When RbLiHfF<sub>6</sub> in P312, no. 149 is calculated with PET-MAD-S 1.6 (machine-learned potential), the atomic volume is 17.0 Å³ per atom.

We ran RPA@r2SCAN on VGeSb in I4mm and found that its formation enthalpy is -0.02 eV/atom.

We ran r2SCAN on HgMg<sub>3</sub>Te<sub>4</sub> in P-43m, no. 215 and found that its mean electronic dielectric constant ε<sub>∞</sub> is 6.302, its n<sub>avg</sub> (long-wavelength limit, mean over directions) is 2.510 and its optical birefringence (extraordinary minus ordinary) is 0.000.

We ran r2SCAN on Ru<sub>2</sub>CuAl in Pmmm, no. 47 and found that its atomic volume is 13.0 Å³ per atom.

We ran MACE-MPA-0 (machine-learned potential) on Al<sub>4</sub>NSb<sub>3</sub> in I-42m, no. 121 (uniaxial strain ∥ [110]: +3%) and found that its strain energy per atom is 4.627 meV per atom and its applied uniaxial stress (σ > 0 for tension) is 2.115 GPa.

When Sc3GaO in Pm-3m is calculated with r2SCAN (remark: without LO-TO splitting), the highest-frequency Γ mode without LO–TO splitting is 522 cm⁻¹.

When PtTe2 in P-3m1 is calculated with r2SCAN+D3(BJ), the calculated bandgap energy is 0.00 eV. When PtTe2 (1T monolayer, P-3m1) is measured, the band gap is 0.51 eV (monolayer, film, scanning tunneling spectroscopy).

We ran HISS on CsLiGeF<sub>6</sub> in P312, no. 149 and found that its calculated lowest direct bandgap is 9.688 eV, its G<sub>H</sub> is 12.37 GPa, its E<sub>Hill</sub> is 32.15 GPa, its elastic modulus C<sub>11</sub> is 44.16 GPa, its elastic modulus C<sub>12</sub> is 18.48 GPa and its elastic modulus C<sub>13</sub> is 15.97 GPa.

When Ga<sub>2</sub>Al<sub>2</sub>As<sub>3</sub>Bi in Cmm2, no. 35 is calculated with PBEsol (remark: doubtful: the gap is so narrow that the bands may be crossed or inverted), the calculated lowest direct bandgap is 0.029 eV.

When TaNb3Cr8 in P-4m2 is calculated with PET-OMat-S (machine-learned potential), the atomic volume is 14.0 Å³ per atom.

We ran PET-OMAD-S (machine-learned potential) on ScAl<sub>5</sub>N<sub>6</sub> in P31m, no. 157 and found that its elastic modulus C<sub>44</sub> is 97.56 GPa, its polycrystalline Poisson's ratio ν (Hill average) is 0.278, its polycrystalline longitudinal elastic wave velocity v<sub>l</sub> is 9.750 km s⁻¹, its transverse elastic wave velocity in the polycrystal is 5.405 km s⁻¹ and its θ<sub>D</sub>^el is 806.1 K.

When ZrFe5 in F-43m is calculated with HSE06, the net spin moment is 2.04 μB per atom.

We ran PBEsol on CsSbCl<sub>6</sub> in R-3, no. 148 and found that its atomic volume is 30.2 Å³ per atom.

We ran PBEsol on Mg<sub>3</sub>CdTe<sub>4</sub> in P-43m, no. 215 (under an applied pressure of 4 GPa) and found that its min. optical phonon freq. at Γ (imag. as negative) is 24.84 cm⁻¹, its direction-averaged lattice contribution to the thermal conductivity at room temperature is 1.551 W/m·K and its direction-averaged lattice contribution to the thermal conductivity at room temperature with every element isotopically pure is 1.563 W/m·K.

When kesterite Ag<sub>2</sub>ZnSiS<sub>4</sub> is calculated with PBEsol, the n<sub>avg</sub> (long-wavelength limit, mean over directions) is 2.634.

We ran PBEsol on TiAs in P-6m2, no. 187 (remark: without LO-TO splitting) and found that its highest-frequency Γ mode without LO–TO splitting is 282 cm⁻¹.

We ran r2SCAN+D3(BJ) on Ga<sub>2</sub>Se<sub>2</sub>S in Cm, no. 8 and found that its calculated bandgap energy is 1.38 eV.

When ZrPtGe in F-43m, no. 216 (-3% isotropic strain within the (001) plane) is calculated with HSE06, the calculated bandgap energy is 1.47 eV.

When Y3Ru2Zn in P4/mmm is calculated with HSE06 (remark: doubtful: it includes the strain energy of another functional's geometry), the formation enthalpy is -0.46 eV/atom.

We ran HSE06 on LaPt<sub>2</sub>Zn<sub>3</sub> in P6/mmm, no. 191 and found that its min. optical phonon freq. at Γ (imag. as negative) is 90.05 cm⁻¹.

We ran TM on BaSb2O6 in P4/mmm and found that its atomic volume is 14.1 Å³ per atom. As measured, BaSb2O6 (P-31m) has a volume of 15.59 Å³/atom (294 K, diffraction).

When CdZn<sub>4</sub>S<sub>2</sub>Te<sub>3</sub> in R3m, no. 160 (-1.6% isotropic strain within the (10-10) plane) is calculated with PBEsol, the strain energy per atom is 4.021 meV per atom and the average in-plane stress (tensile positive) is -1.599 GPa.

We ran HSE06 on IrPdCuAl in F-43m, no. 216 (uniaxial strain ∥ [110]: -1%) (remark: without LO-TO splitting) and found that its highest-frequency Γ mode without LO–TO splitting is 301 cm⁻¹.

When ScAlN<sub>2</sub> in R3m, no. 160 (-3% biaxial (11-20) strain at constant perpendicular cell length) is calculated with PBEsol, the strain energy per atom is 29.81 meV per atom and the average in-plane stress (tensile positive) is -13.36 GPa.

We ran DD-r2SCANH on BSi<sub>2</sub>P in I-42d, no. 122 (under an applied pressure of 2 GPa) and found that its calculated bandgap energy is 0.96 eV.

When Cs<sub>2</sub>MgC<sub>2</sub>O<sub>6</sub> in R-3m, no. 166 is calculated with PBEsol (remark: doubtful: it relaxed to a cell whose proportions differ from the given one's by over 8%), the calculated lowest direct bandgap is 3.933 eV.

When ZnAlAsS in R3m, no. 160 is calculated with PET-OMAD-S (machine-learned potential), the min. optical phonon freq. at Γ (imag. as negative) is 66.48 cm⁻¹, the direction-averaged lattice contribution to the thermal conductivity at room temperature is 17.08 W/m·K, the lattice thermal conductivity perpendicular to the c axis at room temperature is 16.96 W/m·K, the c-axis κ<sub>lat</sub> at room temperature is 17.34 W/m·K and the direction-averaged lattice contribution to the thermal conductivity at room temperature with every element isotopically pure is 17.62 W/m·K.

When Sc<sub>6</sub>InBi<sub>2</sub>S<sub>3</sub> in C2/m, no. 12 is calculated with HSE06, the calculated bandgap energy is 0.00 eV.

When Li<sub>2</sub>Pd<sub>3</sub>Zn in P4/mmm, no. 123 is calculated with AM05, the calculated bandgap energy is 0.00 eV.

When SrSnSeO<sub>6</sub> in P312, no. 149 is calculated with SevenNet-0+D3(BJ) (machine-learned potential), the formation enthalpy is -1.69 eV/atom.

We ran r2SCAN on CaNbB<sub>4</sub> in P6/mmm, no. 191 and found that its a is 3.109 Å, its cell parameter along the c axis is 7.489 Å, its mass density is 4.668 g cm⁻³, its mean nearest-neighbor separation is 2.062 Å and its mean nearest-neighbour (NN) distance of calcium for a coordination number of 12 is 2.738 Å.

When TiSnO<sub>4</sub> in I4<sub>1</sub>/amd, no. 141 (using the HfSnO<sub>4</sub> cell parameters) is calculated with HSE06, the min. optical phonon freq. at Γ (imag. as negative) is -139.0 cm⁻¹.